Calculations on the Ag-Pd-Sn compound Ag2PdSn (P3m1) with PBE+rVV10L yield a D(E) averaged from about 0.2 eV below to about 0.2 eV above EF of 0.315 states/eV per atom.

With DFT-PBEsol, we obtain for beta-Zr2N2S an orientationally averaged effective hole mass (harmonic average) of 0.449 m₀.

Calculations on wurtzite GaSb with PBE+D3(BJ) (remark: doubtful: it includes the strain energy of another functional's geometry) yield a formation energy per atom of -0.10 eV atom⁻¹. In experiments on GaSb (F-43m), the formation enthalpy is -41.9 kJ/mol.

Calculations on the niobium vanadium oxide NbVO5 (Cm) with DFT (r2SCAN) yield an a-axis lattice constant of 12.31 Å, a unit-cell edge length b of 3.704 Å, a unit cell dimension c of 4.012 Å, a volumetric mass density of 4.064 g/cm3, an average distance from each atom to its closest neighbor of 1.767 Å and a ∠(a, c) of the conventional cell of 90.79 deg.